First-principles data

* B1 calcium monotelluride, (110)-oriented surface, 11.1 Å film: DFT-PBEsol mean distance to the nearest neighbour 3.089 Å, distance between the film's outermost nuclei 9.068 Å, shortest distance between two atoms 3.023 Å
* RbBe2BO3F2 (space group R32), V_B (q = 0) center, 36-atom cell: PW91 net spin moment of the cell 3 μB, largest spin moment on one atom 0.514 μB
* SiGeO4 (space group Cmmm): DFT-PBE energy of formation -2.1 eV/atom
* LaCN2Cl (space group P21/m): SevenNet-0 (machine-learned potential) volume 16 Å³/atom; vs experiment: volume = 15.92 Å³/atom (diffraction)
* Sc3AlN4 (space group P-43m), neutral N vacancy, 32-atom cell, from the pure elements: DFT-PBEsol (remark: doubtful) defect formation energy 4.0 eV
* Sr2TiFeO6 (space group Fm-3m), Ba_Sr center, 1 in 8: DFT-r2SCAN substitution energy 0.4 eV
* K2Pb2Si2O7 (space group P-3), P_O center (2-fold site), 1 in 14: WC (remark: doubtful) net spin moment of the cell 0.500 μB, largest spin moment on one atom 0.160 μB
* Mg2Zn3O5 (space group Imm2), neutral Zn vacancy (site 1 of 2), 30-atom cell: DFT-PBEsol mean outward shift of the defect site's first shell of neighbours 0.238 Å, largest shift of a host atom 0.243 Å
* beta-trisilicon tetranitride (space group P63/m), (0001)-oriented surface, 7.3 Å film: PBEsol+D3 (remark: doubtful: it includes the strain energy of another functional's geometry) surface energy 3.2 J/m2; vs experiment: Si3N4 (phase not stated): mean surface energy = 1.8 J/m² (clean powder surface)
* NdMn6Si6 (space group P6/mmm): DFT (LDA) density of states within about 0.4 eV of the Fermi level 1.842 states/eV per atom, spin polarisation near the Fermi level 29.03 %, largest spin moment on one atom 2.999 μB
* α-PbO2 (space group Pbcn), neutral H interstitial, 24-atom cell, Pb-rich: DFT-r2SCAN defect formation energy -1.3 eV
* CsRbTiF6 (space group P3m1): PET-MAD-S 1.6+D3(BJ) (machine-learned potential) energy of formation -3.6 eV/atom
* iridium(IV) oxide (IrO2) (space group P42/mnm), (100)-oriented surface, 6.8 Å film: SevenNet-l3i5 (machine-learned potential) surface energy 1.8 J/m2
* RuNbO4 (space group Cmmm), (100) surface, 9.7 Å film: MACE-MPA-0 (machine-learned potential) surface energy 0.9 J/m2
* SrPd2P2 (space group I4/mmm), (100)-oriented surface, 6.3 Å film: DFT-r2SCAN calculated band gap 0.0 eV; vs experiment: bulk SrPd2P2 (ThCr2Si2 type, I4/mmm): band gap = 0 eV (a metal, no gap)
* C49-titanium disilicide, (100)-oriented surface, 7.0 Å film: PET-OMat-S (machine-learned potential) surface energy 1.9 J/m2